Simulation summary

Task: estimate the r²SCAN+rVV10 result for YBO3 (Pnma, No. 62).
Answer: formation energy -3.37 eV/atom

Q: What does r²SCAN give for NaTl-type GaLi?
A: The ρ_calc is 4.33 g/cm^3, the energy relative to competing phases is 11 meV per atom, the atomization energy per atom is 2.57 eV/atom and the density of states at the Fermi energy is 0.08 per eV per atom.

Task: estimate the r²SCAN result for Mg2SiO4 (Cmc2_1, No. 36).
Answer: atomic volume 8.7 Å³/atom
Measurements on Mg2SiO4 (Pnma) find a volume of 10.37 Å³/atom (295 K, diffraction).

Q: What does HSE06 give for ZnGeTeO6 (P4_2nm, No. 102)?
A: The net magnetization is 0.00 Bohr magnetons per atom.

Task: estimate the G₀W₀@r²SCAN (with r²SCAN's spin-orbit coupling added) result for GaMg2AgTe4 (I-42m, No. 121).
Answer: computed min. direct gap (G0W0, incl. SOC) 2.32 eV and computed energy difference between the lowest direct and fundamental quasiparticle gaps (G₀W₀ including spin–orbit coupling) 0.00 eV

Q: What does r²SCAN+rVV10 give for ZnNd3O (Cmcm, No. 63)?
A: The elastic shear modulus is 33 GPa and the tensile modulus is 86 GPa.

Task: estimate the r²SCAN result for a Zr6N(0001) slab (P-3m1, No. 164) (remark: on the first side of (0001), with the saddle 0.84 eV below the gas).
Answer: H2O dissociation barrier starting from the gas-phase molecule at the r2SCAN level 0.00 eV

Q: What does r²SCAN give for an Y2LuO2Se2Br(1 1 0) slab (I4mm, No. 107)?
A: The surface energy is 0.95 J/m2.

Q: What does r²SCAN give for GaNb5C2 (Immm, No. 71)?
A: The elastic shear modulus is 81 GPa and the tensile modulus is 217 GPa.

Q: What does HSE06 give for AgCsSe4 (P2_12_12_1, No. 19)?
A: The computed minimum direct energy gap is 2.11 eV.
When AgCsSe4 (P212121) is measured, the band gap is 1.63 eV (optical diffuse reflectance).

Task: estimate the r²SCAN result for Zn3Hf (Pm-3m, No. 221).
Answer: formation energy -0.22 eV/atom

Q: What does HSE06 give for PrAgOSe (P4/nmm)?
A: The atomic volume is 19.8 Å³/atom.